Calculated properties

- Hf4NbC4 (I4/m), -2% biaxial strain in the (001) plane: TPSS calculated Eg 0.0 eV
- V2Mn3CoGa2 (R3m): DFT (PBEsol) density 8.340 g/cc, mean nearest-neighbour distance 2.451 Å, lattice parameter along the a axis 4.029 Å, lattice parameter c 19.77 Å, Ga-site bond length averaged over the 8 nearest neighbours 2.468 Å
- TiPt7 (I4/mmm), under biaxial strain of -0.5% in the (001) plane: DFT (r2SCAN) DOS within ~0.2 eV of EF 0.894 states/eV per atom, E(ε) − E(0) 0.891 meV atom⁻¹, half-trace of the in-plane stress tensor (compression negative) -1.662 GPa
- Ga5As2Bi3 (I-4m2), in the Ga5As2Sb3 lattice: r2SCAN-L calculated Eg 0.0 eV
- TiFe2In (P4/mmm), +−+− spin arrangement: AM05 (remark: doubtful: it includes the strain energy of another functional's geometry) energy referenced to the calculation started from parallel spins 7.235 meV per Fe atom
- BNH5Br (Cmc21): rev-vdW-DF2 median ħω of optical transitions 9.099 eV
- Co2Pd2Ni3 (Imm2): DFT (r2SCAN) DOS within ~0.2 eV of EF 0.903 states/eV per atom, spin polarisation of the electronic states near the Fermi level -71.73 %, largest atomic spin magnetic moment 2.117 μB
- TiNi3 (Pmmn): MEAM (force field) (remark: without LO-TO splitting) maximum zone-center phonon frequency (no LO-TO splitting) 313 cm^-1
- SnSi5 (P3m1): DFT (PBEsol) average volume per atom 22 Å³/atom
- TiPt2Se5Te (Cm): PET-MAD-S 1.6 (machine-learned potential) (remark: doubtful: it includes the strain energy of another functional's geometry) formation energy from the elements -0.6 eV per atom
- LaRhSi2 (Cmcm): PET-OMat-S (machine-learned potential) formation energy from the elements -0.9 eV per atom
- Np2Rh2In (P4/mbm): PBEsol+SOC net spin moment 1.1 Bohr magnetons per atom
- C15 UAl2, +1% [001] uniaxial strain: HISS DOS within ~0.2 eV of EF 0.275 states/eV per atom, spin polarisation of the electronic states near the Fermi level -34.25 %, largest atomic spin magnetic moment 2.514 μB
- Mg2SnZnSe4 (C2/m): TPSS (remark: doubtful: it includes the strain energy of another functional's geometry) formation energy from the elements -0.9 eV per atom
- PtPd2Se6 (C2/m): optB88-vdW DOS within ~0.2 eV of EF 0.340 states/eV per atom
- Cd4Zn2S3Se3 (C2/m): vdW-DF-cx (remark: doubtful: it includes the strain energy of another functional's geometry) formation energy from the elements -0.6 eV per atom
- rock salt GaN, under biaxial strain of -1.5% in the (110) plane: DD-RSH-CAM calculated smallest valence-to-conduction band gap at the same k-point 4.498 eV; vs observed: unstrained GaN (wurtzite, P63mc): band gap 3.42 eV (300 K)
- ZrAuCuIn (F-43m): DFT (PBEsol) calculated Eg 0.0 eV
- Fe5B2Pb (I4/mcm): SevenNet-l3i5 (machine-learned potential) G_VRH 30.53 GPa, Young's modulus (Voigt–Reuss–Hill average) 82.17 GPa, elastic modulus C11 135.7 GPa, elastic modulus C12 48.65 GPa, elastic modulus C13 78.43 GPa, elastic modulus C33 118.0 GPa
- CrO (P-62m): DFT (PBEsol) (remark: not the ground state; doubtful) average volume per atom 9 Å³/atom
- NbPtIn (P-62m): optPBE-vdW (remark: doubtful: it includes the strain energy of another functional's geometry) formation energy from the elements -0.3 eV per atom
- Sb3AsSeS2 (Cm): r2SCAN+rVV10 (remark: doubtful: two programs disagree under rev-vdW-DF2) lattice parameter c 6.281 Å
- Mg2Y3 (P4/mmm), under an applied pressure of 4.5 GPa: DFT (r2SCAN) R at 589 nm 52.34 %, optical constant n at 589 nm 2.947, absorption index k at 589 nm 3.025, absorption index k at 193 nm 1.585
- W2RuCo3 (R-3m), in the Nb2RuCo3 lattice: TM DOS within ~0.2 eV of EF 1.067 states/eV per atom, spin polarisation of the electronic states near the Fermi level -18.79 %, largest atomic spin magnetic moment 1.310 μB
- Rb2CrV4O13 (C2): DFT (r2SCAN) net spin moment 0.1 Bohr magnetons per atom
- FeTlO3 (R-3): DFT (r2SCAN) lattice parameter along the a axis 4.950 Å, density 6.827 g/cc, mean nearest-neighbour distance 1.956 Å, shortest bond length from Fe to its first coordination sphere 1.844 Å, d_max from Fe to its first coordination shell 1.847 Å
- Hf3NbCN2 (Imm2), -0.5% [001] uniaxial strain: DFT (r2SCAN) average volume per atom 13 Å³/atom
- AgC2N3 (Pnma), +2.4% biaxial strain in the (100) plane: DFT (PBEsol) average volume per atom 16 Å³/atom; vs observed: unstrained AgC2N3 (Pnma): volume 14.53 Å³/atom (diffraction)
- wurtzite AlAs (P63mc), +2% [0001] uniaxial strain: rVV10 electron effective mass 0.09 m₀; vs observed: unstrained AlAs (F-43m): electron mass 0.71 m_e (low temperature)
- Ni3Al5 (Cmmm): DFT (r2SCAN) (remark: doubtful: it includes the strain energy of another functional's geometry) formation energy from the elements -0.5 eV per atom
- BI3 (P63/m), under an applied pressure of 4 GPa: r2SCAN+D3(BJ) electron effective mass 0.87 m₀
- corundum-type Mg4Ta2O9 (P-3c1), -1.5% biaxial strain in the (0001) plane: DFT (PBEsol) E(ε) − E(0) 5.691 meV atom⁻¹, half-trace of the in-plane stress tensor (compression negative) -5.505 GPa